DFT (PBE) gives L11 PtCu [R-3m] a net spin moment of 0.0 Bohr magnetons per atom. HSE06 hybrid DFT predicts that K2BaPtSe5 [P21/m] has a calculated lowest direct bandgap of 1.99 eV. r2SCAN meta-GGA predicts that TlCuF3 [I4/mcm, no. 140] has a density of 7.50 g/cm3, a decomposition energy ΔE_d (compound minus competing phases) of -32 meV per atom and a crystal binding energy relative to isolated atoms of 3.63 eV atom⁻¹. r2SCAN+rVV10 gives BiCu2O4 [I41/a] a volume of 11 Å3/atom. a test of r2SCAN+U's magnetic order (no splitting calculated) predicts that FeVO4 [Cmcm] has an average altermagnetic spin splitting (HSE06) of 0.000 eV. r2SCAN+rVV10 predicts that CsCuCdS2 [Cmme, no. 67] has a net spin moment of 0.0 Bohr magnetons per atom. r2SCAN meta-GGA predicts that Zr2Cd [I4/mmm, no. 139] has a net spin moment of 0.0 Bohr magnetons per atom. DFT (PBE) gives Na3AlAs2 [Ibam, no. 72] (ISPIN = 1) a volume of 25 Å3/atom. HSE06 hybrid DFT predicts that Cs2CrF4 [P4/mmm, no. 123] has a maximum magnetic moment on an individual atom of 2.92 μ_B, a net magnetization of 0.00 T and an energy gain of the FM state over the most stable alternative spin configuration of -44 meV per magnetic atom. HSE06 hybrid DFT predicts that Hg2As3Br [C2/c, no. 15] has a calculated bandgap of 1.5 eV. PBE force theorem, Monte Carlo predicts that schreibersite (triiron phosphide) (transition: Curie) has a magnetic ordering temperature T_C (force theorem) of 879 K. In experiments on it, the Curie temperature is 443 °C (body-centred tetragonal). r2SCAN meta-GGA predicts that Ra2PbFeO6 [P4mm, no. 99] has a volume of 15 Å3/atom. DFT (PBE) gives DyMg3 [Pm-3m, no. 221] a volume of 25 Å3/atom. Measurements on DyMg3 (Fm-3m) find a volume of 24.27 Å³/atom (diffraction). r2SCAN meta-GGA predicts that DyRh3C [Pm-3m, no. 221] has a rigidity modulus of 83 GPa and a tensile modulus of 222 GPa. HSE06 hybrid DFT predicts that LiBePO4 [R3] has a volume of 10 Å3/atom. DFT (PBE) gives Ir6Sn5B2 [P-62m] an E_f of -0.3 eV atom⁻¹. DFT (PBE) predicts that Yb3Pd4Ge4 [Immm] has a rigidity modulus of 44.4 GPa and a tensile modulus of 116 GPa. r2SCAN meta-GGA gives ScMn2 [Ama2, no. 40] a maximum magnetic moment on an individual atom of 3.47 μ_B, a net magnetization of 0.00 T, an abs(P(E_F)) of 3 % and an energy gain of the FM state over the most stable alternative spin configuration of -228 meV per magnetic atom. r2SCAN+rVV10 predicts that Nd3Pt3Sb4 [I-43d, no. 220] has an E_f of -1.1 eV atom⁻¹. r2SCAN+rVV10 predicts that FeRuSb [F-43m] has a density of 8.62 g/cm3, a decomposition energy ΔE_d (compound minus competing phases) of 154 meV per atom, a crystal binding energy relative to isolated atoms of 4.80 eV atom⁻¹ and a density of states at the Fermi level of 0.29 per eV per atom. GW (G0W0 from r2SCAN) predicts that Li2Al2SeS3 [Pc] (start: r²SCAN) has a calculated bandgap of 5.9 eV. r2SCAN+U gives Fe(HF2)F2 [Cc, no. 9] an E_f of -2.3 eV atom⁻¹. r2SCAN+rVV10 gives NiMn2S3 [P6322, no. 182] an E_f of -0.8 eV atom⁻¹. optB86b-vdW predicts that 4H-lead diiodide has a volume of 42 Å3/atom. In experiments on it, the volume is 41.84 Å³/atom (diffraction). r2SCAN+rVV10 predicts that K2AuBi [Cmcm] has a volume of 34 Å3/atom. GW (G0W0 from HSE06) gives dirubidium peroxide (Rb2O2) [P62, no. 171] (start: HSE06) a calculated bandgap of 3.6 eV. r2SCAN meta-GGA gives Nb2V3MoFe3 [Imma, no. 74] a maximum magnetic moment on an individual atom of 2.20 μ_B, a net magnetization of 0.49 T, an abs(P(E_F)) of 19 % and an energy gain of the FM state over the most stable alternative spin configuration of 17 meV per magnetic atom. mBJ predicts that Ra2Sn [Pnma, no. 62] has a band gap calculated with the modified Becke–Johnson potential of 0.19 eV. r2SCAN meta-GGA predicts that yellow thallous iodide has a calculated bandgap of 2.5 eV. When TlI (Cmcm) is measured, the band gap is 2.87 eV (single crystal, 2 K, polarised reflectance). r2SCANh gives ordered Mg0.75Zn0.25S [I-42m, no. 121] an E_f of -1.5 eV atom⁻¹. HSE06 hybrid DFT gives Cu2PdCl4 [P21/c, no. 14] a calculated lowest direct bandgap of 1.50 eV. a fit to the RPA's screening (on r2SCAN's bands) predicts that RbAgSe [P63/mmc, no. 194] has an inverse screening length of 1.17 Å⁻¹.